With PBEsol, we obtain for triclinic AsCd2CsRbSb [No. 1] a V/N of 32.1 Å3/atom.
With r2SCAN, we obtain for monoclinic tantalum(IV) oxide [No. 14] a V/N of 11.7 Å3/atom. As measured, TaO2 (I41/a) has a volume of 11.31 Å³/atom (diffraction).
With PBEsol, we obtain for Cd6HfO8 [Fm-3m] (at 2 GPa) a V/N of 13.5 Å3/atom.
With PET-OMat-S (machine-learned potential), we obtain for orthorhombic BaO6Ru2Sr [No. 44] (uniaxially strained by +1.5% along [001]) a V/N of 13.0 Å3/atom.